{"compound": "BaLa2SnO6", "space_group": "R3", "method": "HSE06", "computed bandgap energy [eV]": 4.78}
{"compound": "P8SeS3", "space_group": "Cm", "method": "HSE06+D3(BJ)", "computed bandgap energy [eV]": 0.87}
{"compound": "Ge5C", "space_group": "I-4m2", "method": "TASK", "computed bandgap energy [eV]": 0.00}
{"compound": "La3Ga2", "space_group": "I4/mmm", "system": "+3% biaxial strain in the (001) plane, other dimensions held", "method": "HSE06", "computed bandgap energy [eV]": 0.00}
{"compound": "ScInAl2N4", "space_group": "C2/m", "system": "+1.6% biaxial strain in the (100) plane, other dimensions held", "method": "PBEsol", "computed bandgap energy [eV]": 1.86}
{"compound": "W2GeSi", "space_group": "Fm-3m", "method": "MS2", "computed bandgap energy [eV]": 0.00}
{"compound": "ZrV2TaN4", "space_group": "P2/m", "method": "HSE06", "computed bandgap energy [eV]": 0.00}
{"compound": "h-BN", "space_group": "P63/mmc", "system": "-1.2% biaxial strain in the (0001) plane", "method": "TASK", "computed bandgap energy [eV]": 5.88, "lab value": "unstrained BN (h-BN, P63/mmc): band gap 6.1 eV"}
{"compound": "4H-SnS2", "space_group": "P63mc", "system": "+3% biaxial strain in the (0001) plane", "method": "HSE06+D3(BJ)", "computed bandgap energy [eV]": 1.86, "lab value": "unstrained SnS2 (4-layer polytype, P63mc): band gap 2.22 eV (optical absorption)"}
{"compound": "Ta3V2", "space_group": "Fmmm", "method": "HSE06", "computed bandgap energy [eV]": 0.00}
{"compound": "Ba6AlGaO10", "space_group": "I-42m", "method": "HISS", "computed bandgap energy [eV]": 0.00}
{"compound": "Y2ScInN4", "space_group": "Pmm2", "system": "-1.2% uniaxial strain along [001]", "method": "r2SCAN", "computed bandgap energy [eV]": 1.18}
{"compound": "RbPBr6", "space_group": "C2/m", "system": "-1.5% biaxial strain in the (001) plane", "method": "r2SCAN", "computed bandgap energy [eV]": 0.66}
{"compound": "ilmenite cadmium metastannate", "space_group": "R-3", "system": "-1.5% uniaxial strain along [11-20]", "method": "r2SCAN", "computed bandgap energy [eV]": 1.82, "lab value": "unstrained CdSnO3 (ilmenite, R-3): band gap 3.07 eV"}
{"compound": "cristobalite-type aluminium phosphate", "space_group": "I-4", "method": "B1WC", "computed bandgap energy [eV]": 7.51, "lab value": "AlPO4 (phase not stated): optical gap 8.1 eV"}
{"compound": "MoWGe4", "space_group": "Cmmm", "system": "at 9 GPa", "method": "WC", "computed bandgap energy [eV]": 0.00}
{"compound": "TiCuZnCd", "space_group": "Pmmm", "system": "on the lattice of TiCuZnAl", "method": "PBEsol", "computed bandgap energy [eV]": 0.00}
{"compound": "In3Al2As4Sb", "space_group": "R3m", "method": "HSE03", "computed bandgap energy [eV]": 0.00}
{"compound": "ZrSnO4", "space_group": "Cmmm", "system": "at 8 GPa", "method": "QSGW", "computed bandgap energy [eV]": 5.44}
{"compound": "La4Mg3Ga", "space_group": "R-3m", "system": "at 2 GPa", "method": "WC", "computed bandgap energy [eV]": 0.00}
{"compound": "Hf3SSe5", "space_group": "P3m1", "method": "r2SCAN0", "computed bandgap energy [eV]": 2.07}
{"compound": "RbNa2P", "space_group": "R-3m", "system": "on the lattice of RbNa2As", "method": "PBEsol", "computed bandgap energy [eV]": 0.16}
{"compound": "zinc indium selenide (ZnIn2Se4)", "space_group": "P-42m", "system": "-1% biaxial strain in the (001) plane", "method": "GW (G0W0 from r2SCAN)", "computed bandgap energy [eV]": 2.07, "lab value": "unstrained ZnIn2Se4 (defect chalcopyrite, I-4): band gap 1.82 eV (298 K)"}
{"compound": "Zr3Ti3Ge2As", "space_group": "P-62m", "system": "+1% biaxial strain in the (0001) plane", "method": "r2SCAN", "computed bandgap energy [eV]": 0.00}